Simulation summary

At the DFT-HSE06 level, TeOBr2Cl2 (space group P1) shows a calculated E$_{gap}$ of 2.7 eV.
According to DFT-PBE, Na2Nb3B10 (space group R-3m) has a modulus of rigidity (G) of 114 GPa and a Young's modulus (Y) of 274 GPa.
According to DFT-r2SCAN, Mn$_{6}$Au$_{2}$Sn (space group Cmcm) has a max. atomic moment of 4.05 μB, a net magnetization of 0.00 T, a magnitude of the spin polarization at the Fermi level of 0.0 % and an energy of the lowest non-ferromagnetic order relative to the ferromagnetic state of -240 meV per magnetic atom.
According to r²SCAN+U, Li$_{3}$MgNi$_{2}$O$_{6}$ (space group C2/m) has a formation enthalpy of -1.8 eV/atom.
At the DFT-r2SCAN level, LiBS$_{3}$ (space group Aea2) shows a formation enthalpy of -0.7 eV/atom.
According to r²SCAN+rVV10, Tl3PbF5 (space group I4) has an average volume per atom of 21 Å^3/atom.
According to r²SCAN+rVV10, chalcopyrite-type LiPN$_{2}$ has a mass density of 2.97 g/cm³ and an energy of cohesion of 4.70 eV/atom.
At the r²SCAN+rVV10 level, Na$_{2}$RuNbO$_{6}$ (space group R$\bar{3}$) shows a formation enthalpy of -2.1 eV/atom.
According to r²SCAN+rVV10, MgIn$_{2}$Te$_{4}$ (space group I$\bar{4}$2m) has a formation enthalpy of -0.5 eV/atom.
At the DFT-PBE level, CrMnFe$_{2}$ (space group P$\bar{3}$m1) (no spin) shows an average volume per atom of 11 Å^3/atom.
At the DFT-PBE level, ErPtSi (space group P$\bar{6}$2m) shows an average volume per atom of 18 Å^3/atom.
At the r²SCAN linear response, Monte Carlo level, Li$_{6}$Mn$_{2}$O$_{5}$ (space group C2) (transition: Néel) shows an antiferromagnetic ordering temperature T_N from linear-response exchange parameters of 308 K.
At the a Pourbaix diagram (r²SCAN, with tabulated energies of ions and oxides) level, TlScO$_{2}$ (space group R$\bar{3}$m) shows a maximum fraction of atoms other than O and H dissolved or released as gas at pH 1 between −0.7 and 0.7 V of 100 %, a Pilling–Bedworth ratio for the O-containing solids formed at the material's least stable point from −0.7 to 0.7 V at pH 1 of 0.0 and a maximum Pourbaix decomposition energy at pH 1 from −0.7 to 0.7 V of 0.53 eV/atom.
At the DFT-r2SCAN level, LiCuF4 (space group P21/c) shows a F p-orbital contribution to the top of the valence band of 82 %.
At the DFT-r2SCAN level, Na$_{2}$Mn$_{3}$Cl$_{8}$ (space group R$\bar{3}$m) shows a net magnetization of 0.4 Bohr magnetons per atom.
According to DFT-r2SCAN, TcAsP$_{3}$ (space group P$\bar{1}$) has an average volume per atom of 17 Å^3/atom.
At the DFT-r2SCAN level, Lu$_{2}$HfO$_{5}$ (space group C2/c) shows a mass density of 9.32 g/cm³, a signed distance to the hull of all other phases (positive above) of 58 meV/atom and an energy of cohesion of 7.45 eV/atom.
According to DFT-PBE, ErCu4Cd (space group F-43m) has a formation enthalpy of -0.3 eV/atom.
According to DFT-HSE06, ordered BeBr$_{0.5}$Cl$_{1.5}$ (space group Pmn2$_{1}$) has a formation enthalpy of -1.4 eV/atom.
At the r²SCAN+rVV10 level, BeCrCl$_{4}$ (space group P4$_{2}$/mcm) shows a mass density of 2.23 g/cm³, a signed distance to the hull of all other phases (positive above) of 65 meV/atom and an energy of cohesion of 3.66 eV/atom.
According to DFT-PBE, RbSbF$_{6}$ (space group R$\bar{3}$) has a net magnetization of 0.0 Bohr magnetons per atom.
According to DFT-r2SCAN, IrIn4 (space group Cmmm) has an average volume per atom of 23 Å^3/atom.
At the DFT-r2SCAN level, K2TiP2 (space group I-42d) shows a formation enthalpy of -0.7 eV/atom.
According to DFT-r2SCAN, ScPt4AuGe (space group P4/mmm) (no spin) has a bulk modulus K of 196 GPa.